| Compound | Symmetry | Theory | Result | expt. |
|---|---|---|---|---|
| Li2Te | No. 224 | r2SCAN | V/N 36.2 Å³/atom | Li2Te (Fm-3m): volume = 22.93 Å³/atom (diffraction) |
| LiI | No. 129 | HSE06+D3 | ΔHf -1.33 eV/atom | LiI (NaCl type, Fm-3m): formation enthalpy = -271.1 kJ/mol (298 K) |
| RbKP3 | Fmmm | r2SCAN | D_calc 2.36 g/cc; signed distance to the hull of all other phases (positive above) -1 meV atom⁻¹; cohesive energy Ec 2.92 eV/atom | - |
| V2MoO8 | Pmn21 | r2SCAN | ΔHf -2.28 eV/atom | - |